Q: What does SCAN give for the Zr(Sc) defect in ScTiMn4 [#216] (1-in-4 replacement) (remark: doubtful)?
A: The density of states within about 0.4 eV of the Fermi level is 0.689 states/eV per atom, the spin polarisation near the Fermi level is 16.65 %, the net spin moment of the cell is 14.36 μB and the largest spin moment on one atom is 1.379 μB.

Q: What does HISS give for As substituting for P in a sheet of NaAlP2Se6 (7.14% As) (remark: doubtful: the step to a band edge, which was taken from another method's bands, may not hold here)?
A: The calculated widest gap near the Fermi level is 3.487 eV and the calculated gap between filled and empty levels is 3.487 eV.

Task: estimate the PET-MAD-S 1.6 (machine-learned potential) result for the Ge(Te)^{0} defect (site 4 of 4) in Ge7SSe2Te4 [#8] (42-atom simulation cell, with respect to the elemental phases).
Answer: formation energy 1.30 eV

Task: estimate the PET-OMat-S (machine-learned potential) result for the Y(Ca)^{0} defect (site 1 of 2) in SrCa2YSe4 [#10] (32-atom simulation cell, with respect to the elemental phases).
Answer: formation energy 0.67 eV

Task: estimate the r2SCAN+rVV10 result for the V(O)^{0} defect (site 3 of 8) in Mg3CdZn4O8 [#156] (48-atom simulation cell, with respect to the elemental phases).
Answer: formation energy 2.05 eV

Task: estimate the DFT-HSE06 result for P substituting for S in RbEuS2 [R-3m] (1 in 14) (remark: doubtful: the run may have ended in a false, metastable or unconverged electronic or spin state).
Answer: substitution energy 3.56 eV

Task: estimate the r2SCAN+rVV10 result for the V(Br)^{0} defect in CsMnBr3 [#194] (cell size N_atoms = 30) (remark: not the ground state).
Answer: net spin moment of the cell 29 μB and largest spin moment on one atom 4.490 μB

Task: estimate the DFT-r2SCAN result for N substituting for O in LaRu4Cu3O12 [Im-3] (1 in 24).
Answer: substitution energy 2.11 eV

Task: estimate the BEEF-vdW result for the Au(Zn) defect (next to 4 Sc, 3 Zn and 4 Zr) in Sc2Zr3Zn2 [#160] (1-in-8 replacement) (remark: doubtful: the average over energy may be far from the value at the Fermi level itself, and can even change the other way).
Answer: density of states within about 0.4 eV of the Fermi level 0.796 states/eV per atom

Task: estimate the DFT-r2SCAN result for wurtzite HgTe.
Answer: volume 35.6 Å³/atom
Experimentally, HgTe (F-43m) has a volume of 34.01 Å³/atom (diffraction).

Task: estimate the DFT-PBEsol result for the (001) RuInO4 surface [#13] (7.8 Å thick layer) (remark: not the ground state).
Answer: density of states within about 0.2 eV of the Fermi level 0.332 states/eV per atom, spin polarisation near the Fermi level -60.95 % and largest spin moment on one atom 1.268 μB

Q: What does DFT-r2SCAN give for the (10-10) TiFeP surface [#189] (20.4 Å thick layer) (remark: doubtful: the reference from which the result counts may be unsound)?
A: The surface energy is 2.03 J/m2.

Task: estimate the DFT-r2SCAN result for Ta2NbCoWMo4 [#8] (remark: doubtful: it includes the strain energy of another functional's geometry).
Answer: formation energy -0.05 eV/atom

Q: What does DFT-HSE06 give for Pb4SnS2Se3 [#8]?
A: The calculated smallest direct gap is 0.557 eV.

Q: What does DFT (LDA) give for Ru substituting for Si in orthorhombic SiS2 [Ibam] (1 in 16)?
A: The net spin moment of the cell is 2 μB and the largest spin moment on one atom is 1.064 μB.

Q: What does DFT-r2SCAN give for CdZn4SSe4 [#119]?
A: The formation energy is -0.84 eV/atom.